Simulation summary

## In<sub>2</sub>GaP<sub>3</sub>(11-20) surface [P3m1], film 10.1 angstroms in thickness
DFT-PBEsol results
theoretical smallest direct gap: 1.298 eV

## ordered InP<sub>0.5</sub>As<sub>0.5</sub>(11-20) surface [P3m1], film 8.4 angstroms in thickness
HSE06@PBE results
theoretical smallest direct gap: 1.894 eV

## Sc2Sb2SeTe5 [Cm]
hybrid DFT (HSE06) results
theoretical smallest direct gap: 0.394 eV

## CdZn<sub>4</sub>S<sub>4</sub>Te [R3m]
DFT-PBE results
remark: doubtful: the gap is so narrow that the bands may be crossed or inverted
theoretical smallest direct gap: 0.072 eV

## ordered Ga<sub>0.6</sub>Al<sub>0.4</sub>As(100) surface [Imm2], film 6.1 angstroms in thickness
HSE06@PBE results
theoretical smallest direct gap: 1.189 eV
measured: Ga0.6Al0.4As (alloy, F-43m): band gap = 1.92 eV (film, 296 K, band-edge photoluminescence peak energy, composition by AES)

## HgSbS<sub>3</sub> [P-1], two-dimensional structure, 1-layer-thick film
HSE06@PBE results
theoretical smallest direct gap: 2.190 eV

## orthorhombic ZnSb [Pbca], (010) surface, 7.8 Å film
HSE06@PBE results
theoretical smallest direct gap: 1.227 eV

## hexagonal diamond Si(0001) surface [P6<sub>3</sub>/mmc], 12.7 Å film with H-terminated surfaces
hybrid DFT (HSE06) results
theoretical smallest direct gap: 1.982 eV
measured: bulk Si (phase not stated): smallest direct gap = 3.4 eV (4.2 K, at Γ point)

## rhombohedral BiAlO<sub>3</sub>(11-20) surface [R3c], film 10.8 angstroms in thickness
DFT-PBE results
theoretical smallest direct gap: 2.467 eV

## MgCdZn<sub>2</sub>S<sub>4</sub> [P3m1]
hybrid DFT (HSE06) results
theoretical smallest direct gap: 3.053 eV

## β-GaSe [P6<sub>3</sub>/mmc], two-dimensional structure, 3 layers thick
PBE+D3(BJ) results
theoretical smallest direct gap: 1.312 eV
measured: bulk GaSe (P63/mmc): smallest direct gap = 1.97 eV (powder, diffuse reflectance)

## B1 RbCl(001) surface, film 13.4 angstroms in thickness
HSE06@PBE results
theoretical smallest direct gap: 6.014 eV
measured: bulk RbCl (rocksalt, Fm-3m): band gap = 8.2 eV (80 K, direct, Γ15(3/2)-Γ1 interband threshold, optical absorption)